Simulation summary

1. rock-salt ZrN, (111) in-plane biaxial strain of -0.8%: LAK DOS near EF (about ±0.2 eV) 0.330 states/eV per atom, average vF 10.20 10⁵ m/s, E_strain 2.180 meV atom⁻¹, mean in-plane normal stress in the tension-positive convention -3.434 GPa
2. Mo (space group Im-3m), -0.8% biaxial strain in the (111) plane: LDA DOS near EF (about ±0.2 eV) 0.621 states/eV per atom, average vF 8.230 10⁵ m/s, free-carrier plasma energy averaged over all directions 9.187 eV, unscreened plasma energy in the basal plane 9.200 eV, bare c-axis plasma frequency ωp,c 9.162 eV, orientationally averaged ρλ figure of merit 5.576 10⁻¹⁶ Ω m²; vs expt.: Mo (Im-3m): product of resistivity and mean free path 6.2 10⁻¹⁶ Ω m² (film, 295 K, by Fuchs' model, Fuchs-Sondheimer fit of resistivity against thickness); unstrained Mo (Im-3m): plasma energy 7.5 eV, plasma energy 7.46 eV (Drude fit by eye to infrared optical constants), plasma energy 5.78 eV (from infrared Drude fit, optical)